DFT results

[r2SCAN] Pd4Pt4Sb (space group I4/mmm) (remark: metallic, and in good metals electrons carry most of the heat): bulk over shear modulus = 4.25, longitudinal sound speed = 4.21 km/s, transverse sound speed = 1.78 km/s, mean sound speed = 2.01 km/s, Debye temperature = 240 K, minimum lattice thermal conductivity = 0.70 W/(m K)
[r2SCAN] La2PPd3 (space group Fmmm): permittivity at 633 nm (ε1) = 2.2, permittivity at 633 nm (ε2) = 16
[r2SCAN] Al3IrY4 (space group Pmm2): states at the Fermi level = 0.73 per eV per atom
[HSE06] C8H12CuN18O6 (space group P-1): calculated least direct gap = 4.08 eV
[r2SCAN] protactinium(V) oxide (space group C2/c): energy above hull = 46 meV/atom, cohesive energy = 7.65 eV/atom, density = 7.79 g/cm³, formation energy with spin-orbit coupling = -3.829 eV/atom [observed: Pa2O5 (cubic fluorite-related, Fm-3m): density = 11.14 g/cm³]
[r2SCAN] Cu2Ni2Ti (space group Immm): interband ε2 (3 eV) = 20, interband ε2 (5 eV) = 8.6
[r2SCAN] Er2O6U (space group Immm) (remark: 4f levels left out): calculated band gap = 1.84 eV
[r2SCAN] La2P2Rh5 (space group P4/mmm): plasma frequency = 3.31 eV, rms Fermi velocity = 5.51 ×10⁵ m/s, resistivity times mean free path = 26.7 ×10⁻¹⁶ Ω m², lowest plasma frequency = 3.28 eV, highest plasma frequency = 3.38 eV, resistivity times mean free path along best axis = 26.0 ×10⁻¹⁶ Ω m²
[r2SCAN+rVV10] Hg3UTe2Cl6 (space group P21/c): electrons per atom (filled shells, Hg 5d) = 9.9, band centre from the valence band top (filled shells, Hg 5d) = -6.88 eV, electrons per atom (filled shells, U 6d) = 2.1, electrons per atom (filled shells, U 5f) = 2.8, band centre from the valence band top (filled shells, U 5f) = -0.88 eV, electrons per atom (filled shells, Te 5s) = 1.9
[r2SCAN] pyrochlore KO6Os2: log moment slope with log volume = 1.27, hydrostatic bulk modulus = 131 GPa [observed: bulk modulus = 154 GPa (295 K, synchrotron powder XRD in a diamond anvil cell to 32.5 GPa)]
[r2SCAN+rVV10] Cl4LiTl (space group C2/m): hole mass (at 6° from the normal to the bc plane) = 2.0 m_e, hole mass (at 6° from c) = 5.1 m_e, hole mass (along b) = 7.4 m_e
[r2SCAN] YCo2As2 (space group I4/mmm): electrons per atom (filled shells, Y 4d) = 2.2, electrons per atom (filled shells, Co 3d) = 8.0, band centre from the Fermi level (filled shells, Co 3d) = -2.10 eV, electrons per atom (filled shells, As 4s) = 1.5, band centre from the Fermi level (filled shells, As 4s) = -12.59 eV, electrons per atom (filled shells, As 4p) = 3.7
[r2SCAN+U] O6ScTiV2 (space group R3): mean Bader basin volume (Sc) = 8.4 Å³, mean Bader basin volume (Ti) = 7.1 Å³, mean Bader basin volume (V) = 8.6 Å³, mean Bader basin volume (O) = 12.3 Å³
[r2SCAN] NdGaO3 (space group Pnma): bulk over shear modulus = 2.08, longitudinal sound speed = 6.38 km/s, transverse sound speed = 3.46 km/s, mean sound speed = 3.86 km/s, Debye temperature = 508 K, minimum lattice thermal conductivity = 1.4 W/(m K) [observed: Debye temperature = 514.2 K (77 K, from elastic constants, ultrasonic elastic constants)]
[r2SCAN+U] IrKO6Pu (space group Imma): formation energy = -1.83 eV per atom
[HSE06] AgBiS3Sn (space group P21/m): calculated band gap = 1.52 eV
[r2SCAN] NbPt8 (space group I4/mmm): volume = 15.4 Å³ per atom
[r2SCAN+rVV10] Cs2KNp2S7 (space group I4/mmm): sizes of spin moments (with spin-orbit coupling, Np) = 1.81 μB
[r2SCAN+rVV10] KMgZnBr5 (space group C2/c): mean Bader basin volume (K) = 22.1 Å³, mean Bader basin volume (Mg) = 6.0 Å³, mean Bader basin volume (Zn) = 13.7 Å³, mean Bader basin volume (Br) = 38.9 Å³
[r2SCAN] CoLa2 (space group Pnma): field gradient Vzz (Co) = 12.2 ×10²¹ V/m², field gradient's asymmetry (Co) = 0.56, quadrupole coupling size (Co) = 124 MHz, highest NQR line (Co) = 25.7 MHz
[r2SCAN+rVV10] BaSr3S4 (space group Cmmm): elastic constant (C44) = 24.3 GPa, elastic constant (C55) = 50.9 GPa, elastic constant (C66) = 24.6 GPa
[r2SCAN] AgAlZn3 (space group Cm): reflectance (450 nm) = 75 %, reflectance (550 nm) = 80 %, reflectance (633 nm) = 81 %, reflectance (650 nm) = 81 %
[r2SCAN] Ag9Al2Ca3 (space group Immm): volume = 21.0 Å³ per atom
[r2SCAN] CoH5Zr2 (space group P4/ncc): site moments (Co) = 1.06 μB
[r2SCAN] AgCu3 (space group C2/c): resistivity times mean free path along worst axis = 8.93 ×10⁻¹⁶ Ω m²
[r2SCAN] La2RhAgAu (space group P21/m): mean Bader basin volume (La) = 23.2 Å³, mean Bader basin volume (Rh) = 23.1 Å³, mean Bader basin volume (Ag) = 22.3 Å³, mean Bader basin volume (Au) = 30.9 Å³
[r2SCAN] Mg2NiSn2 (space group I41/amd): width of hyperbolic range = 0.00 eV, mean interband ε2 from 800 to 2500 nm = 49
[r2SCAN+U+rVV10] C14H30CoN2O16 (space group P-1): other spins edge below the valence band top = 0.08 eV, other spins edge above the conduction band bottom = 0.03 eV
[r2SCAN+SOC] Co6Si2Zr3 (space group Im-3m): orbital moments (spins along a, Zr) = -0.009 μB, orbital moments (spins along a, Co) = 0.049 μB
[r2SCAN+rVV10] CaLa2CBi (space group P4/mmm): permittivity at 633 nm (ε1) = 7.6, permittivity at 633 nm (ε2) = 7.1
[r2SCAN+rVV10] C11H13BrO (space group P21): electrons per atom (filled shells, C 2p) = 2.9, band centre from the valence band top (filled shells, C 2p) = -4.38 eV, electrons per atom (filled shells, H 1s) = 0.7, band centre from the valence band top (filled shells, H 1s) = -5.32 eV, electrons per atom (filled shells, O 2p) = 4.8, band centre from the valence band top (filled shells, O 2p) = -3.94 eV
[r2SCAN+rVV10] Ge2AsTe3 (space group Immm): interband ε2 (3 eV) = 6.9, interband ε2 (5 eV) = 1.1